{"formula": "orthorhombic Sr2BiNbO6", "sg": "#25", "case": "with the lattice vectors of Ba2BiNbO6", "xc": "PBE", "calculated minimum direct band gap [eV]": 2.092}
{"formula": "trigonal MoSeTe", "sg": "#164", "case": "+1% biaxial strain parallel to (0001)", "xc": "rev-vdW-DF2", "calculated minimum direct band gap [eV]": 1.144}
{"formula": "As2O3", "sg": "Pccn", "xc": "PBE0", "calculated minimum direct band gap [eV]": 4.801, "experimental value": "As2O3 (monoclinic, P21/c): band gap = 4.0 eV"}
{"formula": "tetragonal BaTiO3", "sg": "P4mm", "case": "+2% uniaxial strain along [100]", "xc": "r2SCAN", "calculated minimum direct band gap [eV]": 2.617, "experimental value": "unstrained BaTiO3 (tetragonal, P4mm): smallest direct gap = 3.13 eV (single crystal, 298 K, from k^2 extrapolation, optical absorption edge)"}
{"formula": "trigonal Zn6SeTe5", "sg": "#156", "xc": "PBE0@PBE", "calculated minimum direct band gap [eV]": 2.269}
{"formula": "orthorhombic CsTlP2S6", "sg": "#44", "case": "+2.4% biaxial strain parallel to (100)", "xc": "PBE0@PBE", "calculated minimum direct band gap [eV]": 3.573}
{"formula": "monoclinic ordered AlTe0.5Se0.25S0.25", "sg": "#6", "xc": "HSE06@PBE", "calculated minimum direct band gap [eV]": 1.563}
{"formula": "hexagonal ordered Mo0.5W0.5S2", "sg": "#187", "xc": "LDA", "calculated minimum direct band gap [eV]": 1.536, "experimental value": "Mo0.5W0.5S2 (alloy, P63/mmc): smallest direct gap = 1.85 eV (photoluminescence)"}
{"formula": "B20 osmium monosilicide", "xc": "PW91", "calculated minimum direct band gap [eV]": 0.554, "experimental value": "band gap = 0.34 eV (direct)"}
{"formula": "rhombohedral ScInO3", "sg": "#167", "xc": "PBEsol", "calculated minimum direct band gap [eV]": 1.893}
{"formula": "orthorhombic NaLi2F3", "sg": "#71", "case": "under 3 GPa", "xc": "HSE06@PBE", "calculated minimum direct band gap [eV]": 10.12}
{"formula": "As2Te3", "case": "sheet", "xc": "PBEsol", "calculated minimum direct band gap [eV]": 0.811}
{"formula": "trigonal ordered Mg0.25Zn0.75S0.5Se0.5", "sg": "#156", "case": "-2.25% strain applied along the [0001] axis", "xc": "HSE06", "calculated minimum direct band gap [eV]": 2.681}
{"formula": "brookite (titanium dioxide)", "case": "-2% strain applied along the [001] axis", "xc": "HSE06", "calculated minimum direct band gap [eV]": 3.766, "experimental value": "unstrained TiO2 (brookite, Pbca): band gap = 3.0 eV"}
{"formula": "orthorhombic tantalum pentoxide", "sg": "#65", "case": "+1.6% biaxial strain parallel to (001)", "xc": "PBE", "calculated minimum direct band gap [eV]": 2.878, "experimental value": "unstrained Ta2O5 (Amm2): band gap = 4.0 eV (powder, diffuse reflectance)"}
{"formula": "rock-salt CdS", "sg": "Fm-3m", "case": "at 3 GPa", "xc": "PBE0", "calculated minimum direct band gap [eV]": 3.404, "experimental value": "CdS (P63mc) at ambient pressure: band gap = 2.42 eV"}
{"formula": "CuPt-ordered Ga0.5Al0.5As", "xc": "HSE06@PBE", "calculated minimum direct band gap [eV]": 1.611}
{"formula": "α-SnO", "sg": "P4/nmm", "case": "+1.5% biaxial strain in the (001) plane", "xc": "PBE+D3(BJ)", "calculated minimum direct band gap [eV]": 1.875, "experimental value": "unstrained SnO (P4/nmm): smallest direct gap = 2.27 eV"}
{"formula": "In3AlSb4", "sg": "Pmm2", "xc": "PBE0", "calculated minimum direct band gap [eV]": 1.463}
{"formula": "tetragonal In2GaN3", "sg": "#119", "xc": "PBE", "remark": "doubtful: the gap is so narrow that the bands may be crossed or inverted", "calculated minimum direct band gap [eV]": 0.086}
{"formula": "cubic hafnium oxide", "xc": "GW (G0W0@PBE)", "calculated minimum direct band gap [eV]": 5.218, "experimental value": "HfO2 (monoclinic, P21/c): smallest direct gap = 5.61 eV (powder, 300 K, diffuse reflectance)"}
{"formula": "cubic perovskite lead metastannate", "xc": "GW (G0W0@PBE)", "calculated minimum direct band gap [eV]": 3.285, "experimental value": "PbSnO3 (Fd-3m): band gap = 2.8 eV (powder, UV-vis diffuse reflectance)"}
{"formula": "MoSTe", "case": "ultrathin sheet", "xc": "HSE06", "calculated minimum direct band gap [eV]": 1.884}
{"formula": "WMoSe3Te", "sg": "P3m1", "case": "-3.6% biaxial strain in the (0001) plane, other dimensions held", "xc": "LDA", "calculated minimum direct band gap [eV]": 1.065}
{"formula": "wurtzite Si0.5Ge0.5", "xc": "GW (G0W0@PBEsol)", "calculated minimum direct band gap [eV]": 0.914}
{"formula": "rhombohedral ordered Hg0.5Zn0.5S", "sg": "#160", "case": "with the lattice vectors of CdZnS2", "xc": "HSE06@PBE", "calculated minimum direct band gap [eV]": 1.448}
{"formula": "monoclinic ordered Si2.5Ge0.5N4", "sg": "#6", "xc": "HSE06@PBE", "calculated minimum direct band gap [eV]": 5.622}
{"formula": "orthorhombic ordered Zr0.5Ti0.5O2", "sg": "#65", "case": "-2.4% biaxial strain parallel to (100)", "xc": "HSE06", "calculated minimum direct band gap [eV]": 3.906, "experimental value": "unstrained Zr0.5Ti0.5O2 (alloy, Pbcn): band gap = 3.65 eV (diffuse reflectance at room temperature)"}
{"formula": "hexagonal ordered W0.5Mo0.5Se2", "sg": "#187", "case": "+3.6% biaxial strain in (0001), no Poisson relaxation", "xc": "PBE+D3(BJ)", "calculated minimum direct band gap [eV]": 1.012, "experimental value": "unstrained W0.5Mo0.5Se2 (alloy, P63/mmc): smallest direct gap = 1.56 eV (optical absorption at room temperature)"}
{"formula": "Hf3ZrO8", "sg": "Amm2", "case": "+1.12% shear strain between [010] and [100]", "xc": "GLLB-SC", "calculated minimum direct band gap [eV]": 7.662}
{"formula": "orthorhombic BaBiO2Cl", "sg": "#63", "xc": "PBE+D4", "calculated minimum direct band gap [eV]": 3.405, "experimental value": "band gap = 3.71 eV (powder, UV-vis diffuse reflectance)"}
{"formula": "monoclinic Li6SiMoO8", "sg": "#6", "xc": "AM05", "calculated minimum direct band gap [eV]": 2.695}